DFT results

crystal	symmetry	case	theory	result	measured
SbBN2	P3m1	at 4 GPa	HSEsol	computed band gap E_g 0.00 eV	-
rhombohedral WS₂	-	(0001) plane strained biaxially by -3%	GW (G0W0 from PBEsol)	computed lowest direct band-gap energy E_dir 2.679 eV	unstrained WS2 (3R, R3m): smallest direct gap 2.06 eV (77 K, A exciton transition energy, exciton binding not added)
GeBi2S2Te2	Cm	at 4 GPa	DFT (r2SCAN)	cell volume per atom 28.0 Å^3/atom	-
orthorhombic SnTeO₄	No. 65	at a pressure of 15 GPa	DFT (LDA)	computed band gap E_g 0.47 eV	-
monoclinic SnSi₂O₆	No. 5	-	r2SCAN+D3(BJ)	cell volume per atom 13.7 Å^3/atom	-
tetragonal ordered CdSe₀.₅Te₀.₅	No. 115	(001) plane strained biaxially by +3%, remaining dimensions unchanged	Stillinger-Weber (force field)	strain energy 17.73 meV/atom; ⟨σ_∥⟩ (tension positive) 2.921 GPa	-
monoclinic Nb₂PtNiSi₂	No. 11	-	DFT-PBEsol	mean first-shell distance at the Nb site 2.851 Å	-
wurtzite CdTe	P63mc	+0.5% uniaxial strain along [1-100]	PBE0@PBE	computed band gap E_g 2.23 eV	CdTe (P63mc): band gap 1.47 eV (film, UV-Vis absorption)
orthorhombic CoFe	No. 65	-	PET-OMat-S (machine-learned potential)	cell volume per atom 11.4 Å^3/atom	CoFe (Pm-3m): volume 11.66 Å³/atom (diffraction)
cubic PbHfO₃	-	-	LAK	G_VRH 95.23 GPa; aggregate Young's modulus Y (VRH) 242.2 GPa; elastic stiffness c11 336.4 GPa; elastic stiffness c12 97.33 GPa; elastic stiffness c44 81.75 GPa	-
MgAlPO5	P21/c	+2.25% shear strain between [010] and [001]	DFT-PBEsol	strain energy 0.893 meV/atom; shearing stress (τ) 0.998 GPa	-
rhombohedral InAlPAs	No. 160	(0001) plane strained biaxially by +3%	DFT (r2SCAN)	lowest optical phonon frequency at Γ (imaginary shown as negative) 76.54 cm-1	-
trigonal Mg₃Zn₂CdS₃Se₃	No. 157	-	r2SCAN+D4	harmonic mean of the directional hole effective masses 0.405 mₑ	-
rhombohedral ZnTlGaO₄	No. 160	-1% strain applied along the [11-20] axis	vdW-DF-cx	CBM effective mass 0.11 mₑ	-
cubic Cs₃Sb	-	-1.2% strain applied along the [110] axis	DFT-PBEsol	computed band gap E_g 0.82 eV	unstrained Cs3Sb (DO3, Fm-3m): band gap 1.6 eV
cubic perovskite SrNbO₃	-	-	revTPSS	cell volume per atom 13.3 Å^3/atom	SrNbO3 (Pnma): volume 13.07 Å³/atom (diffraction)